Simulation summary

Within evGW@r2SCAN, barium zirconium oxide (I4/mcm) (+2.25% shear strain between [100] and [001]) is found to have a calculated energy gap of 5.44 eV. In the lab, unstrained BaZrO3 (cubic perovskite, Pm-3m) shows a band gap of 5.3 eV.
ordered Mo0.5W0.5O3 (P4mm) (-2.4% uniaxial strain along [110], other dimensions held) was studied in DFT-LDA, where its calculated energy gap equals 0.22 eV.
Within PBEsol+D3(BJ), monoclinic Cu2SiS3 (Cc) (+3.6% shear strain between [100] and [010]) is found to have a calculated energy gap of 1.43 eV. In experiments on unstrained Cu2SiS3 (Cc), the band gap is 2.56 eV (powder).
Within r2SCAN meta-GGA, Ca3Mg2Au2P4 (P-3m1) (+2.4% shear strain between [0001] and [1-100]) is found to have a calculated energy gap of 0.00 eV.
quaternary Heusler CrFeCoGe (F-43m) (+0.8% biaxial strain in the (001) plane) was studied in HSE12s, where its calculated energy gap equals 0.00 eV.
Within HSE06 hybrid DFT, CsAuMnTe2 (Cmme) (spins 120° spiral) is found to have a calculated energy gap of 2.22 eV.
Within BEEF-vdW, Mn7CuN2 (P4/mmm) (remark: doubtful) is found to have a calculated energy gap of 0.00 eV.
Within HSE06+D3(BJ), ordered HfS0.8Se1.2 (C2/m) is found to have a calculated energy gap of 1.33 eV. Experimentally, HfS0.8Se1.2 (alloy, CdI2-type layered hexagonal, P-3m1) has a band gap of 1.54 eV (300 K, optical absorption).
Within HSE06 hybrid DFT, ZrRuFeSn (P-43m) is found to have a calculated energy gap of 1.14 eV.
Within PBEsol+DMFT, Au5NiAs (P4/mmm) is found to have a calculated energy gap of 0.00 eV.
CuAuLi8 (I4_1/a) was studied in HSE12s, where its calculated energy gap equals 0.00 eV.
Within HSE06 hybrid DFT, In7NAs3Bi3 (R3m) (on the lattice of In7NAs3Sb3) is found to have a calculated energy gap of 0.00 eV.